When Ni (fcc, Fm-3m) is measured, the ordered moment is 0.6 μB (for Ni, 0 K, neutron diffraction). With PBEsol, we obtain for Ni (space group Im-3m) a DOS within ~0.2 eV of EF of 1.674 states/eV per atom, an average electron speed at the Fermi level of 2.650 10⁵ m/s, a spin polarization P close to the Fermi level of -62.63 % and a largest local magnetic moment (spin contribution) of 0.552 μ_B.

Experiment gives La (Fm-3m) a volume of 37.13 Å³/atom (diffraction). Calculations on fcc La with optB86b-vdW yield a volume of 35.1 Å^3/atom.

With r2SCAN, we obtain for a two-dimensional (2D) nanosheet of Sb2SeTe2 (+2% uniaxial strain along the shortest lattice vector) an electron affinity (EA) of 4.49 eV.

With PBE+D4, we obtain for AlAs3Ga4P2 (space group R3m) ((0001) in-plane biaxial strain of -0.75%) a strain energy per atom of 1.089 meV/atom and an average in-plane stress (σxx + σyy)/2 (tensile > 0) of -1.369 GPa.

Calculations on N2TaV (space group P-6m2) with PBEsol yield an elastic tensor component C44 of 252.2 GPa, a Hill-averaged Poisson ratio of 0.209, a polycrystalline longitudinal sound velocity of 7.833 km s⁻¹, a polycrystalline transverse sound velocity of 4.753 km s⁻¹ and an elastic-constant Debye temperature TD of 735.8 K.

Calculations on Sr2MnO4 (space group I4/mmm) with vdW-DF yield a computed energy band gap of 0.54 eV.

When AlP (F-43m) is measured, the smallest direct gap is 3.62 eV. With SCAN, we obtain for zinc-blende AlP (space group F-43m) a computed lowest direct band-gap energy E_dir of 3.936 eV.

In the lab, BP (F-43m) shows a bulk modulus of 165 GPa (cubic). Calculations on zinc-blende BP with PBE yield a compression modulus of 161 GPa.

With PET-MAD-S 1.6 (machine-learned potential), we obtain for MgO3Zn2 (space group Cmc21) a volume of 11.8 Å^3/atom.

With r2SCAN, we obtain for S4Se3Zn7 (space group R3m) (R3m site ordering, fraction of unlike pairs = 29%) a unit cell dimension a of 3.894 Å, a c-axis length of 66.78 Å, a density ρ of 4.675 g/cm^3 and an average nearest-neighbor distance ⟨dNN⟩ of 2.362 Å.

With PBEsol, we obtain for AgCu2Sn (space group Amm2) ((100) in-plane biaxial strain of -1.5%) (remark: doubtful) an average in-plane stress (σxx + σyy)/2 (tensile > 0) of -2.154 GPa.

Calculations on GeSn (space group P63/mmc) with PBEsol yield a DOS within ~0.2 eV of EF of 0.510 states/eV per atom, an average electron speed at the Fermi level of 9.848 10⁵ m/s, a Voigt–Reuss–Hill shear modulus of 13.31 GPa, a polycrystalline Young's modulus (Hill) of 36.86 GPa, an E − EWZ of 100.9 meV/atom and a Hill-averaged Poisson ratio of 0.384.

Calculations on BaTaNb2O6 (space group Amm2) with MACE-MPA-0 (machine-learned potential) yield a compression modulus of 151 GPa.

Calculations on Ca3PSb (space group Pmm2) ((010) in-plane biaxial strain of -2.25%) with r²SCAN+D3(BJ) yield a volume of 33.0 Å^3/atom.

With PBEsol, we obtain for C5HfTa2V2 (space group Immm) ((010) in-plane biaxial strain of -1.6%) a strain energy per atom of 14.34 meV/atom and an average in-plane stress (σxx + σyy)/2 (tensile > 0) of -13.61 GPa.

Calculations on AlN6Sc3Y2 (space group C2/m) with GW (G₀W₀@PBEsol) yield a computed lowest direct band-gap energy E_dir of 1.843 eV.

Calculations on chalcopyrite CdSiAs2 (space group I-42d) with PBEsol (remark: without LO-TO splitting) yield an ω_max(Γ) of 380 cm-1.

Measurements on BaBrF (P4/nmm) find a refractive index of 1.738 (powder, at 589 nm, in the basal plane, grain immersion in white light). With PBEsol, we obtain for matlockite-type BaBrF a one-third of the trace of the high-frequency dielectric tensor of 3.263, a static refractive index n(0) averaged over directions of 1.806 and a double refraction (ne − no) of -0.025.

Calculations on CCu4S6Si (space group C2) with PET-OMat-S+D3(BJ) (machine-learned potential) yield a lowest zone-centre optic mode frequency (negative when imaginary) of 32.70 cm-1.

Calculations on Al4PSb3 (space group Pmm2) with PBE0 yield a computed energy band gap of 1.93 eV.

Calculations on CGe5PbSi5 (space group Cm) with GFN1-xTB (tight binding) yield a compression modulus of 82 GPa.

Calculations on CGePb2 (space group R3m) with PBE+D3 yield a formation energy from the elements of 0.43 eV/atom.

Calculations on AlO3Sc (space group I4/mcm) with LDA yield a computed energy band gap of 2.66 eV.

Experiment gives CaF2 (Fm-3m) a bulk modulus of 82 GPa. With LDA+U, we obtain for CaF2 (space group Fm-3m) a compression modulus of 102 GPa.